When GeNi₃PtSi₃ (Pm, #6) is calculated with GGA-PBE, the volume per atom is 13 Å³ per atom.
We ran GGA-PBEsol on In₂Pt₃ (P6₃/mmc, #194) (-2.25% uniaxial strain along [0001]) and found that its volume per atom is 18 Å³ per atom.
When Ag₂AuSn (Pmm2, #25) (-1.6% biaxial strain in the (010) plane) is calculated with PET-OMAD-S (machine-learned potential), the volume per atom is 19 Å³ per atom.
We ran GGA-PBE on AlInN₄Sc₂ (P3m1, #156) and found that its volume per atom is 14 Å³ per atom.
We ran GGA-PBEsol on O₅ReY₂ (P4/n, #85) and found that its volume per atom is 12 Å³ per atom.
When AlGaInP₃ (Cm, #8) (-1.6% biaxial strain in the (100) plane) is calculated with MACE-MPA-0 (machine-learned potential), the volume per atom is 22 Å³ per atom.
We ran r²SCAN on silica (SiO₂) (C222₁, #20) (-3% biaxial strain in the (100) plane) and found that its volume per atom is 14 Å³ per atom. In experiments on unstrained SiO2 (C2221), the volume is 15.08 Å³/atom (diffraction).
We ran rev-vdW-DF2 on AsISn₂ (Pmc2₁, #26) (-0.8% uniaxial strain along [001]) and found that its volume per atom is 32 Å³ per atom.
We ran vdW-DF2 on HZO (HfZrO₄) (Pc, #7) (+0.5% biaxial strain in the (010) plane) and found that its volume per atom is 13 Å³ per atom.
We ran PBE+D3(BJ) on S₃SeSn₂ (P3m1, #156) (-0.75% biaxial strain in the (0001) plane) and found that its volume per atom is 23 Å³ per atom.
When CoAg (Fdd2) is calculated with MACE-MPA-0 (machine-learned potential), the volume per atom is 15 Å³ per atom.
We ran PBE+D3(BJ) on Bi₂Ga₄PSb (I4̄2m, #121) and found that its volume per atom is 28 Å³ per atom.
When Co3Pd2Ni3 (Pm) is calculated with EAM (force field), the volume per atom is 12 Å³ per atom.
When O₅TaV (P2₁/m, #11) is calculated with PET-OMAD-S+D3(BJ) (machine-learned potential), the volume per atom is 11 Å³ per atom. Measurements on O5TaV (Pnma) find a volume of 16.19 Å³/atom (diffraction).
We ran GGA-PBE on GeO₆Si₂ (C2, #5) (-1.5% uniaxial strain along [100]) and found that its volume per atom is 14 Å³ per atom.
We ran GGA-PBE on Ge₅N₈Si (F4̄3m, #216) (-1% biaxial strain in the (001) plane) and found that its volume per atom is 10 Å³ per atom.
When GeO₄Zn₃ (Cm, #8) (at 4 GPa) is calculated with PBE+D3, the volume per atom is 13 Å³ per atom.
When AuHgP₂Pb (Cm, #8) (-1.2% uniaxial strain along [001]) is calculated with GGA-PBEsol, the volume per atom is 22 Å³ per atom.
When Y2AlGaO6 (R3) is calculated with GGA-PBEsol, the volume per atom is 12 Å³ per atom.
When Al₃InN₄ (P3m1, #156) is calculated with PET-MAD-S 1.6 (machine-learned potential), the volume per atom is 12 Å³ per atom.
We ran LDA on MoN₅Ti₄ (P6̄m2, #187) and found that its volume per atom is 9 Å³ per atom.
When wurtzite magnesium oxide is calculated with GGA-PBE, the volume per atom is 12 Å³ per atom. As measured, MgO (Fm-3m) has a volume of 9.35 Å³/atom (300 K, diffraction).
When sodium tetrasulfide (NaS₂) (I4̄2d, #122) is calculated with PBE+D3(BJ), the volume per atom is 21 Å³ per atom. Experiment gives it a volume of 22.62 Å³/atom (diffraction).
We ran MACE-MPA-0 (machine-learned potential) on CoFeNi (Imm2, #44) and found that its volume per atom is 11 Å³ per atom.
When AlGa₃P₄ (P3m1, #156) (+2% uniaxial strain along [0001]) is calculated with rSCAN, the volume per atom is 21 Å³ per atom.
We ran r²SCAN on IrMo₃ (Pm3̄n, #223) (+1.5% biaxial strain in the (110) plane) and found that its volume per atom is 16 Å³ per atom.
When tungsten trioxide (WO₃) (Pm3̄m, #221) is calculated with GGA-PBEsol, the volume per atom is 14 Å³ per atom. Experiment gives WO3 (P21/c) a volume of 13.22 Å³/atom (diffraction).
We ran r²SCAN on NbRu₆Ta (P4/mmm, #123) (-0.75% uniaxial strain along [100]) and found that its volume per atom is 15 Å³ per atom.
We ran GGA-PBE on SSeZn₂ (R3m, #160) and found that its volume per atom is 22 Å³ per atom.
When As₂GaIn (P6₃mc, #186) (at 2 GPa) is calculated with PET-OMat-S (machine-learned potential), the volume per atom is 24 Å³ per atom.
We ran rigid-ion Morse (force field) on SrZrO3 (Pnma) and found that its volume per atom is 14 Å³ per atom. Measurements on it find a volume of 13.79 Å³/atom (diffraction).
When β-nickel diarsenide (+1.6% biaxial strain in the (001) plane) is calculated with WC, the volume per atom is 17 Å³ per atom. When unstrained NiAs2 (Pnnm) is measured, the volume is 16.29 Å³/atom (diffraction).